{"formula": "lithium aluminum telluride (Li8Al4Te)", "sg": "R-3m", "xc": "DFT (PBE)", "V/N [Å³ per atom]": 17}
{"formula": "ThCr2Si2-type KNi2Se2", "lab value": "volume 20.49 Å³/atom (300 K, diffraction)", "xc": "DFT (r2SCAN)", "V/N [Å³ per atom]": 20}
{"formula": "Cr4Ge2O9", "sg": "C2/m", "xc": "r²SCAN+U", "V/N [Å³ per atom]": 12}
{"formula": "HfBeB", "sg": "P63/mmc", "xc": "DFT (r2SCAN)", "V/N [Å³ per atom]": 11}
{"formula": "intermetallic Ta2MnFe3", "sg": "P63/mmc", "xc": "DFT (r2SCAN)", "V/N [Å³ per atom]": 14}
{"formula": "MgO", "sg": "F-43m", "lab value": "MgO (Fm-3m): volume 9.33 Å³/atom (298 K, diffraction)", "xc": "DFT (r2SCAN)", "V/N [Å³ per atom]": 12}
{"formula": "strontium mercury telluride (SrHgTe2)", "sg": "R3m", "xc": "r²SCAN+rVV10", "V/N [Å³ per atom]": 37}
{"formula": "Li3BiHgS4", "sg": "Cm", "xc": "r²SCAN+rVV10", "V/N [Å³ per atom]": 21}
{"formula": "actinium protactinium oxide (AcPaO4)", "sg": "C2/c", "xc": "DFT (r2SCAN)", "V/N [Å³ per atom]": 15}
{"formula": "thallium yttrium tin sulfide (TlYSn2S4)", "sg": "R3m", "xc": "DFT (r2SCAN)", "V/N [Å³ per atom]": 26}
{"formula": "zirconium nitride (ZrN)", "sg": "P63/mmc", "case": "treated as non-magnetic", "lab value": "ZrN (Fm-3m): volume 11.99 Å³/atom (diffraction)", "xc": "DFT (r2SCAN)", "V/N [Å³ per atom]": 12}
{"formula": "silver nickel palladium fluoride (Ag2NiPdF6)", "sg": "R-3", "xc": "r²SCAN+U", "V/N [Å³ per atom]": 13}